Simulation summary

| compound | space group | case | method | remark | result | measured |
|---|---|---|---|---|---|---|
| Fe65Si63 (iron silicide) | Pm-3m | - | r²SCAN | the magnetic order is undecided | maximum atomic magnetic moment μ_max 3.08 μB; saturation magnetisation μ_0M_s 0.04 T; abs((N_↑ − N_↓)/(N_↑ + N_↓)) at EF 37 % | - |
| stibnite-type Bi2S3 | - | (101) surface | r2SCAN+rVV10 | - | surface energy 0.4 J m⁻² | - |
| CsSnI3 (cesium tin iodide) | Pnma | (100) surface | r²SCAN | about 0.4 eV more on a face of like energy | semilocal electron affinity χ = E_vac − EC 3.21 eV; ionization potential (semilocal DFT) 5.57 eV | CsSnI3 (Pnma): ionisation energy = 5.63 eV (powder, He I UPS after Ar sputtering) |
| CoRu6Al intermetallic | P4/mmm | - | r²SCAN | - | K0 275 GPa | - |
| Sc3MgAl intermetallic | Cmcm | - | r2SCAN+rVV10 | - | shear elastic modulus 42 GPa; modulus of elasticity 103 GPa | - |
| Ce3Os2Ge7 (cerium osmium germanide) | Cmmm | - | r²SCAN | - | maximum atomic magnetic moment μ_max 0.91 μB; saturation magnetisation μ_0M_s 0.02 T; abs((N_↑ − N_↓)/(N_↑ + N_↓)) at EF 12 %; lowest energy among non-FM spin configurations, referenced to FM -32 meV per magnetic atom | - |
| AlB2-type ThAl2 | - | - | r²SCAN | - | crystal density 6.75 g cm⁻³; cohesion energy 4.88 eV atom⁻¹; electronic DOS g(EF) 0.15 per eV per atom | density = 6.84 g/cm³ (AlB2 type, powder, experimental density) |
| Zn2TaN3 (zinc tantalum nitride) | Cmc2_1 | (010) surface | r2SCAN+rVV10 | - | surface energy 0.8 J m⁻² | - |